Computed values

| Formula | Symmetry | Case | measured | Theory | Remark | Result |
|---|---|---|---|---|---|---|
| orthorhombic WAg | Cmmm, #65 | - | - | GGA-PBEsol | - | energy of formation 0.6 eV/atom |
| Se | P3121 | - | shear modulus = 6.46 GPa (gray), Young's modulus = 23.4 GPa (trigonal, isotropic value calculated from elastic data), C11 = 18.7 GPa (hexagonal, single crystal, 300 K), C12 = 7.1 GPa (hexagonal, single crystal, 300 K), C13 = 25.2 GPa (trigonal, single crystal, 298 K) | DFT-LDA | - | shear modulus (Hill average) 25.34 GPa; Young's modulus (Hill average) 62.52 GPa; elastic constant C11 52.49 GPa; elastic constant C12 15.20 GPa; elastic constant C13 36.61 GPa |
| cubic GeSi7 | P-43m, #215 | -2.25% biaxial strain in the (001) plane | - | SCAN | - | volume 20 Å³/atom |
| orthorhombic MnNi2Cu | Cmmm, #65 | - | - | DFT-LDA | - | lattice constant a 4.978 Å; lattice constant b 6.909 Å; lattice constant c 2.451 Å; density 9.291 g/cm³; mean distance to the nearest neighbour 2.451 Å; shortest distance from Mn to its first shell of neighbours 2.451 Å |
| kesterite-type CZTSe | - | +1.2% biaxial strain in the (001) plane | unstrained Cu2ZnSnSe4 (I-42m): volume = 22.93 Å³/atom (diffraction) | GGA-PBEsol | - | volume 23 Å³/atom |
| monoclinic WMoSe4 | C2/m, #12 | -4.5% uniaxial strain along [010], other dimensions held | - | GFN1-xTB (tight binding) | doubtful | mean electron mass 0.63 m_e |
| orthorhombic NaNbWO6 | Imma, #74 | - | - | GGA-PBEsol | - | density 4.730 g/cm³; mean distance to the nearest neighbour 1.962 Å; lattice constant a 7.293 Å; lattice constant b 7.321 Å; lattice constant c 10.41 Å; mean distance from the Na site to its 18 nearest neighbours 3.458 Å |
| trigonal Ca6P3Br2Cl | P31m, #157 | - | - | r²SCAN | - | mean electron mass 0.78 m_e |
| trigonal SrCd2As2 | P-3m1, #164 | +1% uniaxial strain along [1-100] | - | GGA-PBEsol | doubtful: the gap is so narrow that the bands may be crossed or inverted | calculated band gap 0.1 eV |
| C | Fd-3m | -0.5% uniaxial strain along [110] | unstrained C (diamond, Fd-3m): highest zone-centre phonon = 1332 cm⁻¹ (single crystal, T2g, Raman) | r²SCAN | without LO-TO splitting | top optical phonon 1337 cm-1 |
| Al3P2As | P3m1 | - | - | GGA-PBE | without LO-TO splitting | top optical phonon 427 cm-1 |
| orthorhombic NaAgS | Pnma, #62 | at 2 GPa | - | GGA-PBE | - | volume 19 Å³/atom |
| orthorhombic MoNiCuAl | Pmmm, #47 | +0.5% biaxial strain in the (001) plane | - | GGA-PBEsol | - | lattice constant a 3.676 Å; lattice constant b 3.716 Å; lattice constant c 3.775 Å; density 7.897 g/cm³; mean distance to the nearest neighbour 2.613 Å; shortest distance from Cu to its first shell of neighbours 2.613 Å |
| monoclinic Ir4SiGe3 | Pm, #6 | - | - | PET-OMat-S (machine-learned potential) | without LO-TO splitting | top optical phonon 368 cm-1 |
| ZrS2 | P21/c | - | - | PET-OMAD-S (machine-learned potential) | - | volume 20 Å³/atom |
| monoclinic HgZn7Se4S4 | Pm, #6 | +2% biaxial strain in the (001) plane, other dimensions held | - | GGA-PBE | - | hole mass (harmonic mean over directions) 0.283 m_e; energy relative to the unstrained cell 7.146 meV/atom; mean in-plane stress, positive in tension 2.589 GPa |
| monoclinic Sb4S3Te3 | P2/m, #10 | - | - | MACE-MPA-0+D3(BJ) (machine-learned potential) | - | shear modulus (Hill average) 14.29 GPa; Young's modulus (Hill average) 37.08 GPa |
| ε-iron | - | - | Fe (α, Im-3m): density = 7.87 g/cm³ | GGA-PBEsol | - | density 9.448 g/cm³; mean distance to the nearest neighbour 2.379 Å; lattice constant a 2.429 Å; lattice constant c 3.843 Å; mean distance from the Fe site to its 12 nearest neighbours 2.404 Å |
| rhombohedral ZrAgTeSe | R3m, #160 | - | - | GGA-PBEsol | - | density of states within about 0.2 eV of the Fermi level 0.584 states/eV per atom; mean Fermi velocity 3.961 10⁵ m/s |
| HfZrNbN3 | Imm2 | +2% uniaxial strain along [100], other dimensions held | - | GGA-PBEsol | - | calculated band gap 0.0 eV |
| rhombohedral Zr3TiN4 | R-3m, #166 | -2% biaxial strain in the (0001) plane | - | PET-OMat-S (machine-learned potential) | - | energy relative to the unstrained cell 12.28 meV/atom; mean in-plane stress, positive in tension -8.710 GPa |
| SiGe3 | P-4m2 | +3.6% biaxial strain in the (001) plane, other dimensions held | - | GFN1-xTB (tight binding) | doubtful: the gap is so narrow that the bands may be crossed or inverted | calculated band gap 0.1 eV |
| SiGe | P63mc | -4.5% biaxial strain in the (11-20) plane | Si0.5Ge0.5 (diamond-type random alloy, Fd-3m): highest zone-centre phonon = 490 cm⁻¹ (film, 300 K, Raman scattering) | PET-OMAD-S (machine-learned potential) | without LO-TO splitting | top optical phonon 502 cm-1 |
| rhombohedral LaYAl2O6 | R32, #155 | -2.4% biaxial strain in the (0001) plane | - | r²SCAN | - | mean electron mass 1.11 m_e |